Simulation summary

| Compound | Symmetry | System | Theory | Remark | Result | lab value |
|---|---|---|---|---|---|---|
| TiSiO4 | Cmmm | - | HSE06 | - | calculated smallest direct gap 2.669 eV | - |
| ilmenite CdSnO3 | R-3 | (11-20) surface, 8.2 Å film | PBEsol | - | electron affinity 5.68 eV | - |
| HfZrO4 | Pc | (010) surface, 10.1 Å film | r2SCAN | - | mean distance to the nearest neighbour 2.056 Å; distance between the film's outermost nuclei 9.283 Å; shortest distance between two atoms 1.960 Å | - |
| ilmenite-type zinc metastannate | R$\bar{3}$, rhombohedral | B substituting for Zn, sublattice concentration 1/8 | PBEsol | - | substitution energy 0.26 eV | - |
| WSSe | Cm | 2D form, 1 layer | PBE+D3(BJ) | - | mean distance to the nearest neighbour 2.450 Å; height between the outermost atoms 3.446 Å; lattice constant a 3.221 Å; lattice constant b 16.71 Å | - |
| InGaTe2 | P63mc | sheet, 1 layer | PBE+D3(BJ) | - | hole mass (harmonic mean over directions) 0.242 m_e | - |
| CdZnTe₂ | R3m | V_Zn[0], 28-atom cell, from the pure elements | PBEsol+D3(BJ) | doubtful: it includes the strain energy of another functional's geometry | formation energy 2.52 eV | - |
| perovskite BaSnO₃ | - | - | PBE+D3(BJ) | - | volume 14.7 Å³ per atom | volume = 13.87 Å³/atom (diffraction) |
| LaAl₂Ge₂ | P3̄m1 | (112̄0)-oriented surface, 6.5 Å film | PBEsol | - | work function 3.69 eV | - |
| B2 ZrRu | Pm-3m | neutral Ru-on-Zr antisite, 32-atom cell, Zr-rich | optB86b-vdW | doubtful: it includes the strain energy of another functional's geometry | formation energy 4.19 eV | - |
| ZrCo₂ | Fd3̄m | Mo_Co, 6.25% Mo | PBEsol | - | density of states within about 0.4 eV of the Fermi level 1.233 states/eV per atom | - |
| NbMo₂CN₂ | P3m1 | F_C, 1 in 4 | r2SCAN | - | density of states within about 0.4 eV of the Fermi level 0.406 states/eV per atom | - |